DFT (LDA) run on Ag2 Na1 S4 Sb1 in I-42m finished: formation energy = -0.38 eV/atom
PET-OMat-S (machine-learned potential) run on Hg3 S1 Te2 in P3m1 finished: formation energy = -0.12 eV/atom
DFT-r2SCAN run on Pb4 S2 Sn1 Te3 in C2/m (remark: doubtful: it includes the strain energy of another functional's geometry) finished: formation energy = -0.48 eV/atom
DFT-PBE run on Be2Cr2Co in Pnnm finished: formation energy = 0.01 eV/atom
SevenNet-0 (machine-learned potential) run on Cu1 Sb1 Se2 in R3m finished: formation energy = -0.12 eV/atom [measured: Cu1 Sb1 Se2 (Pnma): formation enthalpy = -98.49 kJ/mol (powder, 298 K, EMF)]
DFT-r2SCAN run on Ca1 P4 Pd4 Ti1 in C2/m finished: formation energy = -0.71 eV/atom
rev-vdW-DF2 run on H2NiO2 in P-3m1, started as C2/m finished: formation energy = -0.90 eV/atom [measured: formation enthalpy = -529.7 kJ/mol (298 K)]
DFT-r2SCAN run on CdInScO4 in R3m (remark: doubtful: it includes the strain energy of another functional's geometry) finished: formation energy = -2.32 eV/atom
DFT-r2SCAN run on ordered Zr0.6Ti0.4N in C2/m finished: formation energy = -1.94 eV/atom
vdW-DF-cx run on ordered CdTe0.5Se0.5 in P4mm (remark: doubtful: it includes the strain energy of another functional's geometry) finished: formation energy = -0.33 eV/atom
PET-OMat-S (machine-learned potential) run on Cu1 Mn1 Pd2 in Pmmm (remark: not the ground state) finished: formation energy = -0.22 eV/atom
PBE+D3(BJ) run on Cl1 I1 Li6 Se2 in P4/mmm finished: formation energy = -1.34 eV/atom
DFT (LDA) run on Co10NiIr in P3m1 (remark: doubtful: it includes the strain energy of another functional's geometry) finished: formation energy = 0.09 eV/atom
DFT-PBEsol run on LiIn2H6 in P321 finished: formation energy = 0.16 eV/atom
DFT-PBE run on TlAlSb2 in P-4m2 finished: formation energy = 0.00 eV/atom
DFT-PBEsol run on Li1 Na1 Nb2 O6 in R3 finished: formation energy = -2.63 eV/atom
DFT-PBEsol run on CaSeO4 in Cmcm finished: formation energy = -1.73 eV/atom [measured: CaSeO4 (phase not stated): formation enthalpy = -1120 kJ/mol]
SCAN run on As1 Ta1 in P63/mmc (remark: doubtful: it includes the strain energy of another functional's geometry) finished: formation energy = -0.48 eV/atom
DFT-r2SCAN run on GeSiN2O in Cc finished: formation energy = -1.28 eV/atom
PBE+U run on Fe1 O4 Sb2 in P42/mbc finished: formation energy = -1.71 eV/atom
RPBE run on HfZrTi2O8 in Pmm2 (remark: doubtful: it includes the strain energy of another functional's geometry) finished: formation energy = -3.09 eV/atom
MACE-MPA-0 (machine-learned potential) run on SnO2 in P42/nmc finished: formation energy = -1.67 eV/atom [measured: SnO2 (rutile, P42/mnm): formation enthalpy = -138.8 kcal/mol, or -2.006 eV/atom]
SevenNet-0 (machine-learned potential) run on LuTiAl2O6 in P4/mmm finished: formation energy = -2.74 eV/atom
PBE+U run on As2 Mn1 O7 Sr1 in P-1 finished: formation energy = -2.21 eV/atom
DFT-PBEsol run on LiLaV2O7 in I-4m2 finished: formation energy = -2.69 eV/atom
RPBE run on Hf2 Lu1 Na1 O6 in Pmm2 (remark: doubtful: it includes the strain energy of another functional's geometry) finished: formation energy = -2.88 eV/atom
PET-MAD-S 1.6 (machine-learned potential) run on WSiC2 in P3m1 finished: formation energy = 0.13 eV/atom
PBE+U run on Br3 Eu1 Rb1 in Cmcm finished: formation energy = -2.30 eV/atom
DFT-PBEsol run on Al2MoO6 in P-31m finished: formation energy = -2.59 eV/atom
DFT-r2SCAN run on Br3 Cd1 Rb1 in Pm-3m finished: formation energy = -1.53 eV/atom [measured: Br3 Cd1 Rb1 (Pnma): formation enthalpy = -727 kJ/mol (by solution calorimetry)]
DFT-PBEsol run on TiGeO4 in P63mc (remark: doubtful) finished: formation energy = -2.37 eV/atom
PET-MAD-S 1.6 (machine-learned potential) run on ZrTiIr4 in F-43m finished: formation energy = -0.62 eV/atom